* shortite Na2Ca2C3O9, point defect Cl_{O} (site 3 of 4), 2.78% Cl-doped: r²SCAN0 (remark: doubtful: the cell isn't fully relaxed) calculated max. energy gap near EF 4.717 eV, calculated energy separation between the highest filled and lowest empty states 4.717 eV, net spin magnetization integrated over the cell 1 Bohr magnetons, maximum atom-resolved spin moment 0.226 Bohr magnetons; vs experiment: undoped Na2Ca2C3O9 (Amm2): optical gap 6.05 eV (powder, UV cutoff edge in diffuse reflectance)
* Ra2LaOsO6 (Fm-3m), neutral Cu interstitial, 30-atom cell: HSE06 (remark: not the ground state; doubtful) calculated max. energy gap near EF 1.248 eV
* magnesium tin zinc oxide (Mg2Sn3ZnO6) (Pm): HSE06+D3(BJ) calculated max. energy gap near EF 1.843 eV, calculated energy separation between the highest filled and lowest empty states 1.843 eV
* germania (GeO2) (Ama2): HISS calculated max. energy gap near EF 6.851 eV, calculated energy separation between the highest filled and lowest empty states 6.851 eV; vs experiment: GeO2 (rutile, P42/mnm): band gap 4.6 eV (single crystal, spectroscopic ellipsometry)